Computed values

Within r2SCAN+rVV10, CaBiBr2 (P-3m1) is found to have a theoretical band gap of 0.30 eV. Within r²SCAN, RbTaS3 (P63mc) is found to have a volume of 26.9 Å³/atom. Within GGA-PBEsol, PrAcI6 (P-6) is found to have a rise of pressure for each kelvin at fixed volume and 300 K by PBEsol of 1.48 MPa/K. Within r2SCAN+rVV10, half-Heusler ZrCoSb (F-43m) is found to have a volume of 18.4 Å³/atom. CsKCd2Cl6 (Fm-3m) was studied in r2SCAN+rVV10, where its magnetic moment equals 0.00 μB/atom. TlZr2N2 (I4/mmm) was studied in r2SCAN+rVV10, where its formation energy equals -1.23 eV/atom. Within a learned potential, which relaxed it where DFT didn't, lithium tellurate (Pnnm) is found to have a volume, as a learned potential alone relaxes it of 10.47 Å³ per atom, a formation energy, as a learned potential alone relaxes it of -1.720 eV per atom and an energy above rivals, as a learned potential alone relaxes it of 48 meV per atom. Within r²SCAN, V5Sn2Si (I4/mcm) is found to have a formation energy of -0.24 eV/atom. Within r²SCAN, zinc-blende BP (F-43m) is found to have a volume of 11.7 Å³/atom. As measured, it has a volume of 11.77 Å³/atom (diffraction). K2MgP2 (P-421m) was studied in HSE, where its theoretical least direct gap equals 2.05 eV. thulium(III) telluride (Fddd) was studied in r2SCAN+rVV10 (remark: 4f moments left out), where its magnetic moment equals 0.00 μB/atom. LiMo2SbO8 (C2/c) was studied in r²SCAN, where its volume equals 12.2 Å³/atom. Cs2Ni(PO4)(OH) (Cc) was studied in r²SCAN, where its density equals 4.14 g/cm³, its energy above competing phases equals 57 meV/atom and its cohesive energy equals 4.51 eV/atom. AlB3O6 (C2) was studied in GGA-PBE, where its density equals 1.32 g/cm³, its energy above competing phases equals 37 meV/atom and its cohesive energy equals 6.60 eV/atom. Within r2SCAN+rVV10, Sr3Zr2O5(O2)2 (Cmc21) is found to have a volume of 13.3 Å³/atom. V5S4 (I4/m) was studied in LDA, where its magnetic moment equals 0.00 μB/atom. Na4Ni3TeO8 (R-3m) was studied in r²SCAN, where its density equals 5.07 g/cm³ and its cohesive energy equals 4.17 eV/atom. NaInSe2 (R-3m) was studied in G0W0@r2SCAN, where its least direct gap by G0W0 from r2SCAN equals 2.54 eV and its excess of the least direct gap over the band gap by G0W0 from r2SCAN equals 0.27 eV. Ca2SbSI5 (C2/m) was studied in r2SCAN+rVV10, where its formation energy equals -1.33 eV/atom. Cs2TlMnCl6 (R-3m) was studied in r2SCAN+U, where its largest atomic moment equals 4.31 μB, its magnetisation equals 0.00 T, its size of the spin polarisation at Fermi level equals 0.0 % and its lead of parallel spins over the best other order equals -32 meV per magnetic atom. Within HSE, rhombohedral lanthanum oxyfluoride is found to have a theoretical least direct gap of 5.85 eV. Fe3VO6 (P-1) was studied in GGA-PBEsol, where its density equals 5.32 g/cm³ and its states at Fermi level equals 0.48 per eV per atom. Within r2SCAN+rVV10, KTi2VO6 (P-1) (remark: the magnetic order is undecided) is found to have a lead of parallel spins over the best other order of 0.0 meV per magnetic atom. Within GGA-PBE, ZrW8Al (P4/m) is found to have a magnetic moment of 0.00 μB/atom.